{"formula": "Ba3BiP", "sg": "P-6m2, No. 187", "xc": "r2SCANh", "calculated lowest direct bandgap [eV]": 1.17, "calculated density [g/cm³]": 5.25}
{"formula": "Cl3CsSn", "sg": "R3m, No. 160", "experimental value": "Cl3CsSn (Pm-3m): optical gap = 2.83 eV (at room temperature, by diffuse reflectance, on a powder)", "xc": "HSE06", "calculated lowest direct bandgap [eV]": 1.70}
{"formula": "Na2O5PbSr2", "sg": "C2/m, No. 12", "xc": "HSE06", "calculated lowest direct bandgap [eV]": 2.85}
{"formula": "Ca3GaN3", "sg": "Imm2", "xc": "r2SCAN", "calculated lowest direct bandgap [eV]": 1.35}
{"formula": "LiSbSe2", "sg": "C2/c, No. 15", "xc": "HSE06", "calculated lowest direct bandgap [eV]": 0.40, "calculated density [g/cm³]": 4.93, "energy relative to competing phases [meV/atom]": 3}
{"formula": "F4Hg2OTa", "sg": "P-1, No. 2", "xc": "HSE06", "calculated lowest direct bandgap [eV]": 2.30}
{"formula": "AgTe2Y", "sg": "P-42_1m, No. 113", "xc": "HSE06", "calculated lowest direct bandgap [eV]": 1.49}
{"formula": "Co2Ge3Se3", "sg": "R-3", "xc": "r2SCAN+rVV10", "calculated lowest direct bandgap [eV]": 0.77}
{"formula": "PS4Sc", "sg": "P-1, No. 2", "xc": "HSE06", "calculated lowest direct bandgap [eV]": 2.89}
{"formula": "AsIn3SSe2", "sg": "Amm2, No. 38", "xc": "HSE06+D3", "calculated lowest direct bandgap [eV]": 1.60, "calculated density [g/cm³]": 5.16, "energy relative to competing phases [meV/atom]": 37}
{"formula": "CdS4SiSn", "sg": "I-4, No. 82", "xc": "r2SCAN+rVV10", "calculated lowest direct bandgap [eV]": 2.15}
{"formula": "N3O2ScTa2", "sg": "Cmcm, No. 63", "xc": "HSE06", "calculated lowest direct bandgap [eV]": 2.62}